Computed values

Li3SbO4 in Pmn2_1, no. 31
functional: DFT-PBEsol
volume: 11.4 Å³ per atom
experimental value: Li3SbO4 (P2/c): volume 9.49 Å³/atom (293 K, diffraction)

CuBiSe2 in R3m
functional: DFT-PBEsol
volume: 26.0 Å³ per atom

GaScN2 in P4/mmm
functional: DFT-PBE
volume: 10.8 Å³ per atom

layered perovskite Li2La2Ti3O10, at 8 GPa
functional: PET-OMAD-S+D3(BJ) (machine-learned potential)
volume: 10.4 Å³ per atom

TiTaMo2 in Pmmm, no. 47
functional: DFT-PBEsol
volume: 15.8 Å³ per atom

Te-I, -0.8% uniaxial strain along [1-100]
functional: DFT-PBEsol
volume: 31.9 Å³ per atom
experimental value: unstrained Te (P3121): volume 33.94 Å³/atom (diffraction)

hexagonal La2O3
functional: SevenNet-0 (machine-learned potential)
volume: 16.6 Å³ per atom
experimental value: La2O3 (Ia-3): volume 18.62 Å³/atom (diffraction)

ordered Hf1.5Zr1.5N2O3 in Cm, no. 8
functional: DFT-r2SCAN
volume: 14.0 Å³ per atom

VNb5N6 in P-6m2, no. 187, -1% biaxial strain in the (11-20) plane
functional: DFT-PBE
volume: 10.3 Å³ per atom

LuMnHg2 in P4/mmm, no. 123
functional: DFT-PBEsol
volume: 20.1 Å³ per atom

As in Cmce, at 0.5 GPa
functional: PBE+D3(BJ)
volume: 21.4 Å³ per atom
experimental value: As (Cmce) at ambient pressure: volume 22.13 Å³/atom (diffraction)

CaH2 in Fm-3m, no. 225, at 1.5 GPa
functional: PET-OMat-S+D3(BJ) (machine-learned potential)
volume: 12.5 Å³ per atom
experimental value: CaH2 (Pnma) at ambient pressure: volume 12.23 Å³/atom (293 K, diffraction)

CsPb2Cl5 in I4/mcm, no. 140
functional: PBEsol+D3
volume: 29.0 Å³ per atom
experimental value: volume 30.19 Å³/atom (223 K, diffraction)

ordered Ga0.875Al0.125P in P3m1, no. 156, -2% biaxial strain in the (0001) plane
functional: revPBE
volume: 20.9 Å³ per atom

ordered Sr0.5Ca0.5CuBi2 in P4mm, no. 99
functional: SevenNet-0 (machine-learned potential)
volume: 27.6 Å³ per atom

ordered In0.75Ga0.25P0.75As0.25 in Imm2, no. 44, Imm2 order with 50% unlike pairs
functional: DFT-PBE
volume: 25.7 Å³ per atom